{"compound": "rhombohedral SiSn", "space_group": "#160", "method": "PBE0", "calculated energy band gap [eV]": 1.51}
{"compound": "orthorhombic Al₆Ir₂Pt", "space_group": "#47", "method": "PET-OMAD-S (machine-learned potential)", "average volume per atom [A^3/atom]": 17.0}
{"compound": "antifluorite Rb₂O", "method": "DFT (PBE)", "Poisson's ratio (Voigt–Reuss–Hill average)": 0.348}
{"compound": "SiC7", "space_group": "P-43m", "method": "LAK", "harmonic mean of the directional hole effective masses [m0]": 0.393}
{"compound": "B2 TiRu", "space_group": "Pm-3m", "method": "DFT (PBEsol)", "average volume per atom [A^3/atom]": 14.1, "measured": "volume 14.42 Å³/atom (diffraction)"}
{"compound": "α-SnWO₄", "system": "+2.4% biaxial strain in the (010) plane", "method": "r2SCAN meta-GGA", "average volume per atom [A^3/atom]": 14.3, "measured": "unstrained SnWO4 (Pnna): volume 13.65 Å³/atom (diffraction)"}
{"compound": "monoclinic Na₃HF₂", "space_group": "#12", "system": "-0.8% uniaxial strain along [100]", "method": "DFT (PBE)", "average volume per atom [A^3/atom]": 13.2}
{"compound": "rhombohedral Ga₂CaAs₂", "space_group": "#166", "system": "+2% uniaxial strain along [11-20]", "method": "PBE+D3(BJ)", "average volume per atom [A^3/atom]": 23.3}
{"compound": "monoclinic GeSi₃O₈", "space_group": "#12", "method": "rigid-ion Morse (force field)", "average volume per atom [A^3/atom]": 8.6}
{"compound": "cubic GeSi₇", "space_group": "#215", "system": "-1.5% biaxial strain in the (001) plane", "method": "DFT (PBE)", "average volume per atom [A^3/atom]": 20.4}
{"compound": "orthorhombic Ni₂Pt₅Ho₄Si₂", "space_group": "#55", "method": "DFT (PBE)", "average volume per atom [A^3/atom]": 17.7}
{"compound": "hexagonal MoWSe₄", "space_group": "#187", "system": "-1.2% biaxial strain in the (0001) plane", "method": "PET-OMAD-S+D3(BJ) (machine-learned potential)", "strain-induced change in total energy [meV/atom]": 4.242, "avg. in-plane stress (+ = tension) [GPa]": -3.080}
{"compound": "hexagonal CoAg", "space_group": "#187", "method": "DFT (PBEsol)", "ρ [g/cm³]": 10.08, "average nearest-neighbor distance [Å]": 2.663, "cell parameter a [Å]": 2.663, "unit-cell parameter c [Å]": 4.474, "mean distance between the cobalt site and the 12 closest atoms [Å]": 2.689}
{"compound": "BCT-ZnO", "method": "rev-vdW-DF2", "calculated energy band gap [eV]": 0.76, "measured": "ZnO (phase not stated): band gap 3.2 eV (probably optical gap)"}
{"compound": "monoclinic Ge₂Si", "space_group": "#12", "method": "SCAN", "average volume per atom [A^3/atom]": 21.8}
{"compound": "monoclinic AlScN₂", "space_group": "#12", "system": "-3% uniaxial strain along [001]", "method": "PET-OMat-S (machine-learned potential)", "strain-induced change in total energy [meV/atom]": 10.54, "uniaxial stress (tension positive) [GPa]": -11.35}
{"compound": "CoFe", "space_group": "P4/nmm", "method": "DFT (PBE)", "density of states N(E) averaged over approximately EF ± 0.2 eV [states/eV per atom]": 0.770, "Fermi velocity averaged over the Fermi surface [10⁵ m/s]": 3.849, "spin polarization near the Fermi level [%]": -22.54, "largest on-site spin moment [μ_B]": 2.386, "measured": "CoFe (ordered CsCl type, Pm-3m): ordered moment 3.05 μB (for Fe, approximate)"}
{"compound": "ZrHfSe4", "space_group": "P-4m2", "system": "at 0.5 GPa", "method": "DFT (PBEsol)", "average volume per atom [A^3/atom]": 23.0}
{"compound": "monoclinic AlGaAu₃La", "space_group": "#10", "method": "DFT (PBE)", "density of states N(E) averaged over approximately EF ± 0.2 eV [states/eV per atom]": 0.449}
{"compound": "LuOI", "space_group": "P4/nmm", "system": "-1% biaxial strain in the (001) plane", "method": "PBE+D3(BJ)", "frequency of the lowest Γ-point optical mode (negative values denote imaginary frequencies) [1/cm]": 53.84, "mean electronic dielectric constant ε∞": 5.119, "n∞ (orientational average)": 2.263, "ne − no": -0.217}
{"compound": "trigonal Pt₃S₄Se₂", "space_group": "#164", "method": "rev-vdW-DF2", "remark": "doubtful: so small a gap may close between the k-points", "calculated energy band gap [eV]": 0.02}
{"compound": "AuCl", "system": "sheet", "method": "DFT-LDA", "IP [eV]": 5.58}
{"compound": "xanthoconite Ag₃AsS₃", "system": "-1% uniaxial strain along [001]", "method": "PBE+D3", "me* [m0]": 0.96}
{"compound": "K3Na2Br5", "space_group": "I4/mmm", "method": "DFT (PBEsol)", "harmonic mean of the directional hole effective masses [m0]": 1.297}
{"compound": "GaAl3P2Sb2", "space_group": "P-4m2", "system": "+2% biaxial strain in the (001) plane", "method": "SevenNet-l3i5 (machine-learned potential)", "strain-induced change in total energy [meV/atom]": 5.083, "avg. in-plane stress (+ = tension) [GPa]": 1.619}
{"compound": "monoclinic NiPbCl₄", "space_group": "#12", "system": "-4.5% biaxial strain in the (100) plane", "method": "rev-vdW-DF2", "calculated energy band gap [eV]": 0.93}
{"compound": "trigonal MoTaN₂", "space_group": "#164", "method": "DFT (PBE)", "density of states N(E) averaged over approximately EF ± 0.2 eV [states/eV per atom]": 0.402}
{"compound": "tetragonal NiPt₂Os", "space_group": "#123", "method": "DFT (PBEsol)", "average volume per atom [A^3/atom]": 13.7}
{"compound": "ZrSnSe4", "system": "sheet", "method": "r2SCAN meta-GGA", "WF [eV]": 5.97}
{"compound": "PbCr2SiO6", "space_group": "P4mm", "system": "on the lattice of PbCr2GeO6", "method": "r2SCAN meta-GGA", "total magnetic moment per atom [μB/atom]": 0.40}
{"compound": "SrH2", "space_group": "Pnma", "system": "on the lattice of BaH2", "method": "PBE0@PBE", "calculated energy band gap [eV]": 4.80}
{"compound": "InGa3AlP5", "space_group": "R3m", "method": "LAK", "harmonic mean of the directional hole effective masses [m0]": 0.368}